First-principles data

Within GW (G0W0@r2SCAN), triclinic Na3BO3 (space group P-1, no. 2) (start: r²SCAN) is found to have a calculated bandgap of 6.52 eV.

Within DD-r2SCANH with spin-orbit coupling, orthorhombic K2AgBi (space group Cmcm, no. 63) is found to have a calculated bandgap of 1.36 eV.

monoclinic AgCuF5 (space group C2/c, no. 15) was studied in HSE06 hybrid DFT, where its calculated bandgap equals 2.09 eV.

Experiment gives LiAlSe2 (Pna21) a band gap of 3.6 eV (powder, optical band gap). Within HSE06 hybrid DFT, LiAlSe2 (space group P212121) is found to have a calculated bandgap of 3.96 eV.

Experiment gives NaSbO3 (ilmenite, R-3) a band gap of 3.6 eV. Within HSE06 hybrid DFT, perovskite NaSbO3 (space group Pnma) is found to have a calculated bandgap of 3.14 eV.

Within DFT (PBE), orthorhombic ordered Na0.8Li0.2I0.2Br0.8 (space group Cmc2_1, no. 36) is found to have a calculated bandgap of 3.55 eV.

tetragonal HgF (space group I4/mmm, no. 139) was studied in HSE06 hybrid DFT, where its calculated bandgap equals 1.98 eV.

Within DD-r2SCANH with spin-orbit coupling, triclinic CsP3O8 (space group P1, no. 1) is found to have a calculated bandgap of 9.70 eV.

Within HSE06 hybrid DFT, MgMn4ZnAs4 (space group I-42m) is found to have a calculated bandgap of 0.92 eV.

orthorhombic CsFeSnS3 (space group Fmm2, no. 42) was studied in r2SCAN meta-GGA, where its calculated bandgap equals 0.62 eV.

Within HSE06 hybrid DFT, Cs4ZnAs2 (space group R-3m) is found to have a calculated bandgap of 1.31 eV.

orthorhombic VMn2Co3As3 (space group Amm2, no. 38) was studied in r2SCAN meta-GGA, where its calculated bandgap equals 0.00 eV.

cubic ZrOsTe (space group F-43m, no. 216) was studied in r2SCAN meta-GGA, where its calculated bandgap equals 0.40 eV.

monoclinic CsAuTeS2 (space group C2/c, no. 15) was studied in r2SCAN+rVV10, where its calculated bandgap equals 1.57 eV.

cubic Mg2PtCd2 (space group Pn-3m, no. 224) was studied in HSE06 hybrid DFT, where its calculated bandgap equals 0.00 eV.

trigonal YBe2C2 (space group P-3m1, no. 164) was studied in r2SCAN meta-GGA, where its calculated bandgap equals 0.00 eV.

rhombohedral CdIBr (space group R3m, no. 160) was studied in HSE06 hybrid DFT, where its calculated bandgap equals 3.19 eV.

Measurements on CuBr (cubic, F-43m) find a band gap of 2.94 eV (300 K, direct). CuBr-IV (space group P4/nmm) was studied in HSE06 hybrid DFT, where its calculated bandgap equals 2.54 eV.

Within r2SCAN meta-GGA, orthorhombic KPF6 (space group Immm, no. 71) is found to have a calculated bandgap of 8.60 eV.

Measurements on RbZn4As3 (P4/mmm) find a band gap of 0.58 eV (polycrystal, Arrhenius fit of intrinsic resistivity above 595 K). Within r2SCAN+rVV10, hexagonal RbZn4As3 (space group P6_3/mmc, no. 194) is found to have a calculated bandgap of 0.00 eV.

hexagonal Pb2CdF6 (space group P-62m, no. 189) was studied in HSE06 hybrid DFT, where its calculated bandgap equals 4.09 eV.

Within r2SCAN+D4, monoclinic C2N4Se2 (space group C2/m, no. 12) is found to have a calculated bandgap of 1.04 eV.

tetragonal CsCdSb (space group I4_1md, no. 109) was studied in HSE06 hybrid DFT, where its calculated bandgap equals 0.00 eV.

trigonal LuGaWO6 (space group P312, no. 149) was studied in HSE06 hybrid DFT, where its calculated bandgap equals 4.30 eV.